Calculated properties

MgZnSSe [P3m1]; r2SCAN (remark: doubtful: it includes the strain energy of another functional's geometry); formation energy per atom -1.24 eV atom⁻¹
double perovskite Ba₂ScTaO₆; PBE; formation energy per atom -3.17 eV atom⁻¹
lithium metaplumbate [No. 15]; r2SCAN (remark: doubtful: it includes the strain energy of another functional's geometry); formation energy per atom -1.65 eV atom⁻¹
CoNiGeSi [No. 25]; PBEsol; formation energy per atom -0.37 eV atom⁻¹
Ti2SnO6 [C222]; SevenNet-l3i5 (machine-learned potential); formation energy per atom -2.45 eV atom⁻¹
BiSbSeS2, sheet; PBEsol+D3(BJ) (remark: doubtful: it includes the strain energy of another functional's geometry); formation energy per atom -0.27 eV atom⁻¹
Ga₂AlInAs₂BiSb [No. 6]; PBE+D3(BJ) (remark: doubtful: it includes the strain energy of another functional's geometry); formation energy per atom -0.12 eV atom⁻¹
WMo₂Si₆ [No. 21]; PET-MAD-S 1.6 (machine-learned potential); formation energy per atom -0.36 eV atom⁻¹
BiSbSe₃ [No. 160]; LDA (remark: doubtful: it includes the strain energy of another functional's geometry); formation energy per atom -0.29 eV atom⁻¹
RuSeTe [Pmn21]; BLYP (remark: doubtful: it includes the strain energy of another functional's geometry); formation energy per atom -0.21 eV atom⁻¹
La₄Mg₃Zn [No. 229]; PET-MAD-S 1.6 (machine-learned potential); formation energy per atom -0.15 eV atom⁻¹
Mo3WPt6Au6 [I4mm]; PBE; formation energy per atom 0.23 eV atom⁻¹
Lu₃YO₆ [No. 6]; LDA; formation energy per atom -4.06 eV atom⁻¹
ScTaMo₄ [No. 216]; WC; formation energy per atom -0.03 eV atom⁻¹
titanium orthosilicate [No. 3]; LDA; formation energy per atom -3.10 eV atom⁻¹
Ti₂TaNbO₈ [No. 71]; PBE; formation energy per atom -2.84 eV atom⁻¹
GaScAl2O6 [R3]; SevenNet-0 (machine-learned potential); formation energy per atom -2.84 eV atom⁻¹
InGa₂Al₂Sb₅ [No. 44]; PBE+D3 (remark: doubtful: it includes the strain energy of another functional's geometry); formation energy per atom -0.16 eV atom⁻¹
MnTiAsSb [P3m1]; PBE; formation energy per atom -0.39 eV atom⁻¹
Hf2Zr2TiWN6 [C2]; SevenNet-0 (machine-learned potential); formation energy per atom -1.43 eV atom⁻¹
WMoTe₄ [No. 51]; LDA (remark: doubtful: it includes the strain energy of another functional's geometry); formation energy per atom -0.19 eV atom⁻¹
MgTe [P63mc]; LAK (remark: doubtful: it includes the strain energy of another functional's geometry); formation energy per atom -0.96 eV atom⁻¹; vs observed: MgTe (wurtzite (B4), P63mc): formation enthalpy = -208 kJ/mol, or -1.08 eV/atom (298 K)
GaB2P3 [Cmc21]; r2SCAN (remark: doubtful: it includes the strain energy of another functional's geometry); formation energy per atom -0.29 eV atom⁻¹
CuZnAsBr [No. 160]; r2SCAN (remark: doubtful: it includes the strain energy of another functional's geometry); formation energy per atom -0.28 eV atom⁻¹
CsCl-type ScAg; PBEsol; formation energy per atom -0.31 eV atom⁻¹; vs observed: formation enthalpy = -52.5 kJ/mol, or -0.272 eV/atom
Ti₂Sn₃S₁₀ [No. 12], nanosheet, 1-layer; PBE+D3(BJ); formation energy per atom -0.78 eV atom⁻¹
GeSiO₄ [No. 14]; PW91 (remark: doubtful: it includes the strain energy of another functional's geometry); formation energy per atom -2.02 eV atom⁻¹
Pt2Pd2Se4TeS3, sheet; MS2 (remark: doubtful: it includes the strain energy of another functional's geometry); formation energy per atom -0.19 eV atom⁻¹
W₂Mo₂S₇Se [No. 6]; MACE-MPA-0 (machine-learned potential) (remark: doubtful: it includes the strain energy of another functional's geometry); formation energy per atom -0.79 eV atom⁻¹
PdSn₄ [No. 68]; PBE; formation energy per atom -0.19 eV atom⁻¹; vs observed: formation enthalpy = -135 kJ/mol
Bi₂Sb₂Se₃Te₃ [No. 6]; WC (remark: doubtful: it includes the strain energy of another functional's geometry); formation energy per atom -0.21 eV atom⁻¹
CoAgAl₂ [No. 123]; PBEsol; formation energy per atom -0.36 eV atom⁻¹